rhombohedral barium nitride hydride (Ba2NH) in R-3m, gap: HSE06, wavelength: 589, thickness: 500; r²SCAN+rVV10 with independent particles and HSE06's gap; high-frequency dielectric constant ε∞ in the independent-particle approximation 5.76
monoclinic VFeNaO4 in Pc; r²SCAN+U; largest site-resolved magnetic moment 3.86 Bohr magnetons; μ_0M_s 0.00 T; min(E_non-FM) − EFM -36 meV per magnetic atom
Y4Cu3O4Se4 in P-42m; DFT-PBE; formation energy per atom -2.09 eV per atom
tetragonal Be2Co2Ce in I4/mmm; DFT-PBE; formation energy per atom -0.10 eV per atom
tetragonal PbPt2Lu2 in P4/mbm; DFT-r2SCAN; density 14.74 g/cc; decomposition energy (negative if stable) -8 meV/atom; cohesive energy per atom 5.68 eV per atom; density of states at the Fermi level 0.42 per eV per atom
orthorhombic Fe2RbSe2S in Cmcm; r²SCAN+rVV10; theoretical band gap 1.25 eV
hexagonal Rh3Th7 in P63mc; DFT-r2SCAN; bulk modulus B0 78 GPa
rhombohedral LaRbS2 in R-3m; DFT-PBE; volume per atom 31.1 Å³ per atom; vs expt.: volume 30.54 Å³/atom (293 K, diffraction)
beta-SbO2 in C2/c; DD-r²SCANH with spin-orbit coupling; theoretical band gap 4.36 eV; vs expt.: SbO2 (Pna21): band gap 3.26 eV (powder, UV-vis absorption at room temperature)
tetragonal VCr2F6 in P42/mnm; r²SCAN+U+rVV10; volume per atom 12.9 Å³ per atom
monoclinic MoMn2O5 in C2/m; r²SCAN+U; formation energy per atom -2.01 eV per atom
wurtzite cadmium telluride; HSE06 with spin-orbit coupling; HSE06 band-gap energy (SOC included) 1.31 eV; VB-edge spin splitting Δv from HSE06 0.000 meV; Rashba spin-orbit coupling parameter at the top of the valence band in HSE06 0.00 eV Å; HSE06 spin-splitting energy ΔE at the CBM 0.000 meV; HSE06 conduction-band-edge Rashba constant 0.11 eV Å; proportion of conduction band edge spin polarization along one axis, HSE06 hybrid functional 50 %; vs expt.: CdTe (wurtzite, P63mc): band gap 1.53 eV (nanostructure, micro-photoluminescence)
tetragonal Cr2KCl5 in P4/mmm; DFT-PBE; formation energy per atom -1.24 eV per atom
tetragonal Rb3SbO2Cl4 in P4/mbm; DFT-HSE06; theoretical band gap 3.00 eV
trigonal beryllium telluride (BeTe) in P-3m1; DFT-r2SCAN; formation energy per atom -0.37 eV per atom
monoclinic BiNa2KF6 in Pc; r²SCAN+rVV10; density 5.02 g/cc; decomposition energy (negative if stable) 42 meV/atom; cohesive energy per atom 3.96 eV per atom
NaCl-type samarium bismuthide; the free ion's multiplets; theoretical free-ion effective moment per f ion at 300 K 1.6 Bohr magnetons
UNiP in P63/mmc; DFT-r2SCAN; energy released on reaction with ice 2.89 eV per molecule
tetragonal Os2Re3Nb3Ta in I4mm; DFT-r2SCAN; density 16.11 g/cc; decomposition energy (negative if stable) 96 meV/atom; cohesive energy per atom 7.58 eV per atom; density of states at the Fermi level 0.46 per eV per atom
hexagonal AlPtEr in P-62m; DFT-PBE (remark: 4f moments left out); magnetization M 0.00 μB per atom
monoclinic Mn2O5As in C2/c; a test of r²SCAN+U's magnetic order (no splitting calculated); average altermagnetic spin splitting (HSE06) 0.000 eV
monoclinic AlFeLi2O4 in P2/m; r²SCAN+U; bulk modulus B0 143 GPa
tetragonal TiHgTl2Se4 in I-42m; DFT-HSE06; theoretical Eg (direct) 1.95 eV
tetragonal rubidium perrhenate (RbReO4) in I41/a; r²SCAN+rVV10; volume per atom 18.1 Å³ per atom
trigonal Zr2RbF9 in P321; DFT-PBE; formation energy per atom -3.60 eV per atom
rhombohedral Ni3K2Te4 in R-3m; DFT-PBE; volume per atom 30.6 Å³ per atom
cubic manganese hexafluorozirconate in Fm-3m; DFT-PBE; largest site-resolved magnetic moment 4.22 Bohr magnetons; μ_0M_s 0.00 T; min(E_non-FM) − EFM -3 meV per magnetic atom
Cs2AgCeBr6 in Fm-3m; DFT-r2SCAN; magnetization M 0.10 μB per atom
P2O2F4 in P-1; DFT-HSE06; theoretical Eg (direct) 6.93 eV
cubic CuOsSc2 in Fm-3m; DFT-r2SCAN; formation energy per atom -0.42 eV per atom
KUOsO6 in P4/nmm; DFT-r2SCAN; theoretical band gap 0.20 eV
rhombohedral sodium orthovanadate (Na3VO4) in R3c; DFT-r2SCAN; magnetization M 0.00 μB per atom